Compound	Symmetry	Functional	Remark	Result	expt.
Li2BeZnSb2	P-4m2	DFT-PBEsol	-	elastic Debye temperature θ_D 316.1 K	-
rhombohedral CsK2Au3Bi2	R-3m, no. 166	optPBE-vdW	-	elastic Debye temperature θ_D 115.9 K	-
monoclinic BaSO3	P21/m, no. 11	DFT-PBEsol	-	elastic Debye temperature θ_D 330.4 K	-
Ba4PtP	P2/m	DFT-PBEsol	-	elastic Debye temperature θ_D 96.63 K	-
tetragonal AgInCl4	I-4, no. 82	DFT-HSE06	doubtful: it relaxed to a cell whose proportions differ from the given one's by over 8%	elastic Debye temperature θ_D 68.75 K	-
MgPbSe2	P-3m1	DFT-PBEsol	-	elastic Debye temperature θ_D 241.6 K	-
GeSi3O8	Cmmm	DFT-PBEsol	-	elastic Debye temperature θ_D 1023 K	-
CsRb2I3	P-3m1	N12	-	elastic Debye temperature θ_D 100.1 K	-
Ru5Ga	Cmmm	DFT-r2SCAN	-	elastic Debye temperature θ_D 409.4 K	-
HfZr2Al	I4/mmm	DFT-PBEsol	-	elastic Debye temperature θ_D 319.8 K	-
tetragonal TiZn2Si	P4/mmm, no. 123	DFT-HSE06	-	elastic Debye temperature θ_D 500.3 K	-
tetragonal IrPt2Zn	P4/mmm, no. 123	DFT-HSE06	-	elastic Debye temperature θ_D 322.5 K	-
orthorhombic ordered CsNa0.5Li0.5ZnSe2	C222, no. 21	LC-ωPBE	-	elastic Debye temperature θ_D 215.5 K	-
BaSrMg3O5	Imm2	rigid-ion Morse (force field)	-	elastic Debye temperature θ_D 400.5 K	-
tetragonal VPd2Ag	P4/mmm, no. 123	DFT-PBEsol	-	elastic Debye temperature θ_D 345.5 K	-
Ta3In	P4/mmm	DFT-PBEsol	-	elastic Debye temperature θ_D 292.6 K	-
orthorhombic ZrTa2Ge2Si4	C222, no. 21	DFT-PBEsol	-	elastic Debye temperature θ_D 516.0 K	-
Ru3Zn	I4/mmm	DFT-HSE06	-	elastic Debye temperature θ_D 421.8 K	-
orthorhombic CaRuO3	Cmcm, no. 63	PET-OMAD-S (machine-learned potential)	-	elastic Debye temperature θ_D 556.6 K	Debye temperature 607 K (polycrystal, calorimetric, low-temperature heat capacity)
orthorhombic Pb2TiSe2S2	Fmm2, no. 42	DFT-PBEsol	-	elastic Debye temperature θ_D 164.7 K; orientationally averaged effective hole mass (harmonic average) 0.672 mₑ	-
tetragonal NbPt2Al	P4/mmm, no. 123	DFT-PBEsol	-	elastic Debye temperature θ_D 326.3 K	-
rhombohedral Pb3CdSTe3	R3m, no. 160	DFT-PBEsol	-	elastic Debye temperature θ_D 172.6 K	-
orthorhombic CrPd2Zn	Fmmm, no. 69	MACE-MPA-0 (machine-learned potential)	-	elastic Debye temperature θ_D 357.2 K	-
monoclinic NaCd2AlSe3S	Cm, no. 8	DFT-PBEsol	-	elastic Debye temperature θ_D 197.1 K	-